Computed values

formula	space group	system	method	result	experiment
YSeO3F	P21/m	+1.5% uniaxial strain along [100]	r2SCAN+D3(BJ)-ATM	frequency of the lowest Γ-point optical mode (negative values denote imaginary frequencies) 48.59 cm^-1; direction-averaged optical dielectric constant 2.825; directionally averaged long-wavelength refractive index 1.681	-
α-GeTe	R3m	+0.5% biaxial strain in the (0001) plane	PBEsol	E(ε) − E(0) 0.406 meV atom⁻¹; average of the two in-plane principal stresses (tension taken as positive) 0.495 GPa	-
YAg2Si2	Fmmm	-	PBEsol	average volume per atom 17.9 A^3/atom	-
Zr6GaGe	P-6m2	-	PBEsol	ΔH_f -0.39 eV/atom	-
NaAgC2N2	R-3m	-	GAM	ε_s 4.5	-
Zr4PtGa	I422	-	MS-PBEl	D(E) averaged from about 0.2 eV below to about 0.2 eV above E_F 1.025 states/eV per atom	-
AuSi	Immm	-	r2SCAN+SOC	average volume per atom 18.2 A^3/atom	-
ZrO2	Pbca	-	rigid-ion Morse (force field)	average volume per atom 13.3 A^3/atom	ZrO2 (P21/c): volume 11.72 Å³/atom (diffraction)
K4Pd2S3O3	Cm	-	HSE06	max. Γ phonon freq. (computed cell) 462.3 cm^-1; ΔE_mix vs. C2/m K2PdO3 and C2/m K2PdS3 90.46 meV atom⁻¹	-
RbNbO3	R3m	-	LDA	theoretical bandgap 1.84 eV	-
LaMg	Cmcm	on the lattice of LaIn	HSE06	D(E) averaged from about 0.2 eV below to about 0.2 eV above E_F 1.595 states/eV per atom; mean Fermi speed 2.629 10⁵ m/s	-
CO2	Pna21	-	PBEsol	Debye temperature from elastic constants 1064 K	CO2 (solid, Pa-3): Debye temperature 140 K (calorimetric, from low-temperature heat capacity)